| Crystal | Symmetry | System | Functional | Remark | Result | expt. |
|---|---|---|---|---|---|---|
| Ga2AlB2P5 | #8 | - | DFT-LDA | - | volume 16.0 Å³/atom | - |
| Ti4ZnAlN2 | #187 | - | hybrid DFT (HSE06) | - | volume 12.9 Å³/atom | - |
| Mg2AlBiO6 | #146 | - | M11-L | - | calculated smallest direct gap 1.950 eV | - |
| ZrTiZn | #107 | - | MS2 | - | density of states within about 0.2 eV of the Fermi level 0.964 states/eV per atom; mean Fermi velocity 2.869 10⁵ m/s | - |
| TaNiAs | #189 | - | DFT-LDA | - | density of states within about 0.2 eV of the Fermi level 0.544 states/eV per atom | - |
| ScIn2N3 | Imm2 | - | DFT (PBEsol) | - | volume 15.0 Å³/atom | - |
| ZrTeSeCl2 | Cm | - | DFT-LDA | doubtful: it includes the strain energy of another functional's geometry | formation energy -1.37 eV/atom | - |
| Ca4Pt2FeNiN2 | I4/mmm | - | DFT (r2SCAN) | without LO-TO splitting | highest zone-center phonon 829 cm-1 | - |
| Sr2Ca2MgCdAs2Sb2 | Cm | - | hybrid DFT (HSE06) | - | highest zone-centre vibration of the computed cell 265.7 cm⁻¹; energy of mixing from SrCaMgAsSb and SrCaCdAsSb in the Cmc21 structure 0.200 meV/atom | - |
| Lu4C2SSe | #187 | - | DFT-LDA | - | calculated band gap 0.00 eV | - |
| Mo3WO12 | #1 | -1.5% biaxial strain parallel to (001) | DFT (PBEsol) | - | energy relative to the unstrained cell 0.600 meV/atom; mean in-plane stress, positive in tension -0.661 GPa | - |
| NaCl-type ZrP | - | - | PET-MAD-S 1.6 (machine-learned potential) | - | volume 18.6 Å³/atom | volume = 18.30 Å³/atom (diffraction) |